DFT results

| compound | space group | case | functional | remark | result | experiment |
|---|---|---|---|---|---|---|
| TaW2SnSe3S5 | P3m1 | - | PBE+D3(BJ) | - | mean density of states in a window of roughly ±0.4 eV centred on E_F 0.323 states/eV per atom | - |
| LuFe2 | Fd-3m | - | revPBE | - | mean density of states in a window of roughly ±0.4 eV centred on E_F 0.834 states/eV per atom; spin polarization near E_F -3.03 %; largest local magnetic moment (spin contribution) 1.729 μB | ordered moment 1.7 μB (C15 cubic Laves, for Fe, neutron diffraction) |
| AlCu | C2/m | neutral aluminum antisite on the copper site, 36-site supercell | r²SCAN | doubtful | mean density of states in a window of roughly ±0.4 eV centred on E_F 0.316 states/eV per atom | - |
| Hf8C5 | R-3m | zirconium on the hafnium site (3-fold site), on 1 of 16 sublattice sites | r²SCAN | - | mean density of states in a window of roughly ±0.4 eV centred on E_F 0.377 states/eV per atom | - |
| MnP-type PtGe(010) | Pnma | 3.7 Å slab | GGA-PBE | - | mean density of states in a window of roughly ±0.4 eV centred on E_F 0.332 states/eV per atom | - |
| PtPdSi2 | Cc | gallium on the silicon site (site 2 of 4), 12.5% Ga-doped | WC | - | mean density of states in a window of roughly ±0.4 eV centred on E_F 0.251 states/eV per atom | - |
| TiNiSi | P4/nmm | V substituting for Ti, 25% V | DFT-LDA | - | mean density of states in a window of roughly ±0.4 eV centred on E_F 0.719 states/eV per atom | - |
| TaNbAsP | Imm2 | neutral As vacancy, 36-atom cell | GGA-PBEsol | - | mean density of states in a window of roughly ±0.4 eV centred on E_F 0.330 states/eV per atom | - |
| Ga3AlN2As2 | P3m1 | neutral As interstitial, 32-atom cell | vdW-DF-C09 | - | mean density of states in a window of roughly ±0.4 eV centred on E_F 0.174 states/eV per atom | - |
| Si8C7Ge | Pm | nitrogen on the carbon site (site 1 of 7), 14.3% N-doped | GGA-PBE | - | mean density of states in a window of roughly ±0.4 eV centred on E_F 0.169 states/eV per atom | - |
| Ge3Si2C | P3m1 | - | r²SCAN | - | mean density of states in a window of roughly ±0.4 eV centred on E_F 0.085 states/eV per atom | - |
| Ta3Al5 | Pmmm | tin on the aluminum site (site 1 of 4), 20% Sn-doped | GGA-PBE | - | mean density of states in a window of roughly ±0.4 eV centred on E_F 0.581 states/eV per atom | - |
| ZrMoS4 | P-6m2 | - | r2SCAN+rVV10 | doubtful: the average over energy may be far from the value at the Fermi level itself, and can even change the other way | mean density of states in a window of roughly ±0.4 eV centred on E_F 0.158 states/eV per atom | - |
| Ge7C | P3m1 | indium on the germanium site (site 5 of 7), on 1 of 28 sublattice sites | GFN1-xTB (tight binding) | doubtful: the cells may differ in a second way, such as a distortion that only some of them made, so their differences needn't come from the stated change | mean density of states in a window of roughly ±0.4 eV centred on E_F 0.253 states/eV per atom | - |
| Nb2CrB2 | P4/mbm | neutral N interstitial, 30-atom cell | GGA-PBE | - | mean density of states in a window of roughly ±0.4 eV centred on E_F 0.439 states/eV per atom | - |
| MnFe3 | R-3m | - | r²SCAN | - | mean density of states in a window of roughly ±0.4 eV centred on E_F 0.887 states/eV per atom; spin polarization near E_F 36.47 %; largest local magnetic moment (spin contribution) 2.360 μB | - |
| PbCaTa2O6 | I-42m | - | r²SCAN | - | mean density of states in a window of roughly ±0.4 eV centred on E_F 0.339 states/eV per atom | - |
| Ta2Mo2SSe7 | P3m1 | - | optB88-vdW | - | mean density of states in a window of roughly ±0.4 eV centred on E_F 0.382 states/eV per atom | - |
| ordered Zr0.5Ti0.5Si | Pmc2_1 | niobium on the zirconium site (site 2 of 2), 12.5% Nb-doped | r²SCAN | - | mean density of states in a window of roughly ±0.4 eV centred on E_F 0.356 states/eV per atom | - |
| Sr2Y2CP2 | P-6m2 | - | DFT-LDA | - | mean density of states in a window of roughly ±0.4 eV centred on E_F 0.299 states/eV per atom | - |
| SrAl4 | I4/mmm | germanium on the aluminum site (5-fold site), 12.5% Ge-doped | r2SCAN+rVV10 | - | mean density of states in a window of roughly ±0.4 eV centred on E_F 0.315 states/eV per atom | - |
| ordered CoNiHf0.5Zr0.5Si2 | C222 | - | GGA-PBE | - | mean density of states in a window of roughly ±0.4 eV centred on E_F 0.626 states/eV per atom; spin polarization near E_F 2.60 %; largest local magnetic moment (spin contribution) 0.410 μB | - |
| TiPdGe | P-62m | tin on the germanium site (next to 6 Pd and 3 Ti), on 1 of 9 sublattice sites | r²SCAN | - | mean density of states in a window of roughly ±0.4 eV centred on E_F 0.590 states/eV per atom | - |
| tetragonal WSi2 | I4/mmm | arsenic on the silicon site, 25% As-doped | MS2 | - | mean density of states in a window of roughly ±0.4 eV centred on E_F 0.267 states/eV per atom | - |
| manganosite (MnO) | - | - | GGA-PBEsol | not the ground state | mean density of states in a window of roughly ±0.4 eV centred on E_F 0.510 states/eV per atom; spin polarization near E_F 25.53 %; largest local magnetic moment (spin contribution) 4.124 μB | ordered moment 4.79 μB (for Mn) |
| L12 AuAg3 | Pm-3m | Pt substituting for Au, 1 in 8 | r²SCAN | - | mean density of states in a window of roughly ±0.4 eV centred on E_F 0.245 states/eV per atom | - |
| TaWS4 | P-6m2 | arsenic on the sulfur site (next to 3 Ta), on 1 of 16 sublattice sites | optB86b-vdW | - | mean density of states in a window of roughly ±0.4 eV centred on E_F 0.368 states/eV per atom | - |
| W3Ta3B2P2 | Amm2 | - | DFT-LDA | - | mean density of states in a window of roughly ±0.4 eV centred on E_F 0.515 states/eV per atom | - |
| NiAs-type CrTe | - | - | DFT-LDA | - | mean density of states in a window of roughly ±0.4 eV centred on E_F 0.794 states/eV per atom; spin polarization near E_F 21.05 %; largest local magnetic moment (spin contribution) 3.032 μB | ordered moment 2.45 μB (NiAs type, for Cr) |
| Ti3MoN2 | Imm2 | neutral molybdenum antisite on the titanium site (site 3 of 3), 30-atom supercell at -3% (001) epitaxial strain, {001} in tetragonal indexing | r²SCAN | - | mean density of states in a window of roughly ±0.4 eV centred on E_F 0.633 states/eV per atom | - |
| ordered Hf0.5Zr0.5SnSe4 | C2/m | - | GGA-PBEsol | - | mean density of states in a window of roughly ±0.4 eV centred on E_F 0.281 states/eV per atom | - |
| NbMnP | Pnma | - | GGA-PBE | - | mean density of states in a window of roughly ±0.4 eV centred on E_F 0.812 states/eV per atom; spin polarization near E_F -40.47 %; largest local magnetic moment (spin contribution) 1.154 μB | ordered moment 1.2 μB (for Mn) |